compound	space group	case	method	remark	volume [Å³/atom]	experiment
KNaCaSn	F-43m	-	r2SCAN+D3(BJ)	-	29.8	-
HfPd₂Cu	I4/mmm	-	r2SCAN+SOC	-	15.2	-
Al₂Sn₂Se₃S	Fmm2	-	PET-MAD-S 1.6 (machine-learned potential)	-	25.9	-
Sr₂GeSe₃	P3̄m1	-	r²SCAN	-	28.2	-
CuAu-ordered GaAlN2	P-4m2	at 3 GPa	r²SCAN	-	10.8	-
SnGe₃Si₈	P3m1	-	PET-OMAD-S (machine-learned potential)	-	21.7	-
PtAu2Al	I-4m2	-	HSE06	-	15.9	-
VS2	P63mc	-	r2SCAN+D3(BJ)	doubtful	17.6	-
LiNbO3-type magnesium titanate	R3c	under uniaxial strain of -1% in the [0001] direction	PET-OMAD-S (machine-learned potential)	-	10.1	unstrained MgTiO3 (R-3): volume 10.25 Å³/atom (diffraction)
W₃V₂C₅	P6̄m2	-	optB86b-vdW	-	10.0	-
chalcopyrite copper gallium telluride	I4̄2d	under uniaxial strain of -0.75% in the [001] direction	optB88-vdW	-	28.9	-
CuAg2C3N3Se3	Cm	-	SevenNet-0 (machine-learned potential)	-	24.0	-